Simulation summary

According to PET-OMat-S+D3(BJ) (machine-learned potential), ZnIn2S2Se2 in P1, No. 1 (at a pressure of 4 GPa) (remark: without LO-TO splitting) has a highest optical phonon frequency at Γ of 330 cm-1.

According to DFT (PBEsol), cinnabar CdTe in P3121 (+2.4% biaxial strain in the (10-10) plane) (remark: without LO-TO splitting) has a highest optical phonon frequency at Γ of 157 cm-1. Measurements on unstrained CdTe (F-43m) find a highest zone-centre phonon of 141 cm⁻¹ (Raman scattering).

According to PET-OMAD-S (machine-learned potential), Zr2Si2TeSe in P4mm (+1% biaxial strain in the (110) plane) (remark: without LO-TO splitting) has a highest optical phonon frequency at Γ of 313 cm-1.

According to DFT (r2SCAN), CaMnTe2O8 in C2/m, No. 12 (remark: doubtful: the cells may differ in a second way, such as a distortion that only some of them made, so their differences needn't come from the stated change; without LO-TO splitting) has a highest optical phonon frequency at Γ of 821 cm-1.

At the GFN1-xTB (tight binding) level, B3N2P in I-4m2, No. 119 (uniaxial [100] strain of +4.5%) (remark: without LO-TO splitting) shows a highest optical phonon frequency at Γ of 962 cm-1.

According to PET-OMat-S (machine-learned potential), ScPd2Ag in P4/mmm, No. 123 (remark: without LO-TO splitting) has a highest optical phonon frequency at Γ of 200 cm-1.

At the PET-MAD-S 1.6 (machine-learned potential) level, Pt5Pd in Cmmm, No. 65 (+1.5% [001]/[100] shear strain) (remark: without LO-TO splitting) shows a highest optical phonon frequency at Γ of 189 cm-1.

At the PET-OMAD-S (machine-learned potential) level, W2MoAl in P42/mmc, No. 131 (remark: without LO-TO splitting) shows a highest optical phonon frequency at Γ of 351 cm-1.

At the DFT (r2SCAN) level, Cd2Zn2SeTe3 in P3m1, No. 156 (remark: without LO-TO splitting) shows a highest optical phonon frequency at Γ of 195 cm-1.

According to MACE-MPA-0 (machine-learned potential), CoAuSn4 in P4/mmm, No. 123 (remark: without LO-TO splitting) has a highest optical phonon frequency at Γ of 167 cm-1.

According to DFT (r2SCAN), Cd4SnTe5 in I4/mmm, No. 139 (remark: without LO-TO splitting) has a highest optical phonon frequency at Γ of 124 cm-1.

According to MACE-MPA-0 (machine-learned potential), MgGe2Zn4O7 in R3m (remark: without LO-TO splitting) has a highest optical phonon frequency at Γ of 550 cm-1.

According to DFT (PBEsol), K3SbTe4 in I-43m, No. 217 (remark: without LO-TO splitting) has a highest optical phonon frequency at Γ of 183 cm-1.

At the PET-OMat-S (machine-learned potential) level, Ca4N2ClI in P-6m2 (-2% uniaxial strain along [11-20]) (remark: without LO-TO splitting) shows a highest optical phonon frequency at Γ of 481 cm-1.

At the DFT (r2SCAN) level, α-stannous sulfide ((010) plane strained biaxially by +2.4%, remaining dimensions unchanged) (remark: without LO-TO splitting) shows a highest optical phonon frequency at Γ of 297 cm-1.

At the DFT (r2SCAN) level, Ca2MgSbAs in Cmc21, No. 36 (remark: without LO-TO splitting) shows a highest optical phonon frequency at Γ of 296 cm-1.

According to DFT (r2SCAN), Zr3GeO8 in Pmmm, No. 47 (remark: without LO-TO splitting) has a highest optical phonon frequency at Γ of 839 cm-1.

According to SevenNet-0 (machine-learned potential), La6As3P in Cm, No. 8 (remark: without LO-TO splitting) has a highest optical phonon frequency at Γ of 223 cm-1.

According to GFN1-xTB (tight binding), β-Cu2HgI4 in I-42m (+3% uniaxial strain along [001]) (remark: without LO-TO splitting) has a highest optical phonon frequency at Γ of 182 cm-1.

At the DFT (r2SCAN) level, SrAg2PbCl6 in R-3, No. 148 (at a pressure of 3 GPa) (remark: without LO-TO splitting) shows a highest optical phonon frequency at Γ of 250 cm-1.

According to DFT (PBEsol), Zr2CuAl in Pmmm, No. 47 (remark: without LO-TO splitting) has a highest optical phonon frequency at Γ of 311 cm-1.

According to DFT (r2SCAN), Cd3HgSTe3 in P3m1 (-1.5% uniaxial strain along [11-20], other dimensions held) (remark: without LO-TO splitting) has a highest optical phonon frequency at Γ of 268 cm-1.

At the DFT (r2SCAN) level, CdSb2 in Pna21, No. 33 (remark: without LO-TO splitting) shows a highest optical phonon frequency at Γ of 181 cm-1.

At the DFT (PBEsol) level, Sc2RuMg in P4/mmm (at 1.5 GPa) (remark: without LO-TO splitting) shows a highest optical phonon frequency at Γ of 289 cm-1.

According to MACE-MPA-0 (machine-learned potential), Zn2SnGeP4 in I-4, No. 82 (remark: without LO-TO splitting) has a highest optical phonon frequency at Γ of 335 cm-1.

According to r2SCAN+D3(BJ), Mo3S2SeTe3 in Cm, No. 8 (at a pressure of 6 GPa) (remark: without LO-TO splitting) has a highest optical phonon frequency at Γ of 421 cm-1.

According to DFT (PBEsol), AuAg2 in C2/m, No. 12 ((001) plane strained biaxially by -2.25%, remaining dimensions unchanged) (remark: without LO-TO splitting) has a highest optical phonon frequency at Γ of 193 cm-1.

According to PET-OMAD-S (machine-learned potential), LiCaBN2 in I-4m2, No. 119 (remark: without LO-TO splitting) has a highest optical phonon frequency at Γ of 1662 cm-1.

At the PET-OMAD-S (machine-learned potential) level, Sr3VPO8 in R3m, No. 160 (at a pressure of 10 GPa) (remark: without LO-TO splitting) shows a highest optical phonon frequency at Γ of 1034 cm-1.

According to hybrid DFT (HSE06), LiAg2SbS4 in I-4, No. 82 (uniaxial [110] strain of +1%) (remark: without LO-TO splitting) has a highest optical phonon frequency at Γ of 366 cm-1.

According to PET-MAD-S 1.6+D3(BJ) (machine-learned potential), GeSiCSn in Cc, No. 9 (at a pressure of 2.5 GPa) (remark: without LO-TO splitting) has a highest optical phonon frequency at Γ of 744 cm-1.

According to BEEF-vdW, ZrSn2Te6 in P-31m, No. 162 (remark: doubtful: it relaxed to a cell whose proportions differ from the given one's by over 8%; without LO-TO splitting) has a highest optical phonon frequency at Γ of 174 cm-1.